1. PbS in I4₁/amd: r²SCAN+rVV10 cell volume per atom 25.9 Å³/atom; vs expt.: PbS (Fm-3m): volume 25.98 Å³/atom (200 K, diffraction)
2. KBaHg₂ in Fm3̄m: PBEsol with the coupling to phonons electronic heat capacity coefficient γel 17.73 mJ/(mol K²)
3. Ca₂MgWO₆ in R3: r²SCAN mass per unit volume 5.47 g/cm^3, ΔE vs. competing phases 23 meV atom⁻¹, cohesive energy per atom 6.08 eV per atom
4. TlTaSe₂ in P6̄m2: r²SCAN+rVV10 formation energy from the elements -0.76 eV per atom
5. Fe6GeSi in P-6m2: r²SCAN cell volume per atom 11.9 Å³/atom
6. NaTlS in P4/nmm: HSE06 magnetic moment per atom 0.00 μB per atom
7. SrPtH4 in P4/mmm: r²SCAN cell volume per atom 12.9 Å³/atom
8. KTaTe₂ in P6̄m2: HSE06+D3 calculated minimum direct band gap 1.29 eV, mass per unit volume 7.66 g/cm^3, ΔE vs. competing phases 20 meV atom⁻¹